DFT results

Compound  Space group  System  Method  Result  experiment
Rb2AgVS4  Fddd  -  r2SCAN+rVV10  total magnetic moment per atom 0.00 μ_B/atom  -
triclinic Hf$_7$N$_4$O$_8$  P1, no. 1  gap: HSE06, wavelength: 589, thickness: 500  r2SCAN+rVV10  calculated Kane parameter E$_p$ for the transition across the lowest direct bandgap 0.04 eV  -
tetragonal AgIn$_5$Se$_8$  P-42m, no. 111  -  r²SCAN  cell volume per atom 29.1 Å3/atom  volume = 27.86 Å³/atom (diffraction)
orthorhombic iron(II) bromide (FeBr$_2$)  Pnma, no. 62  -  r2SCAN+U+rVV10  cell volume per atom 25.1 Å3/atom  FeBr2 (P-3m1): volume = 25.63 Å³/atom (293 K, diffraction)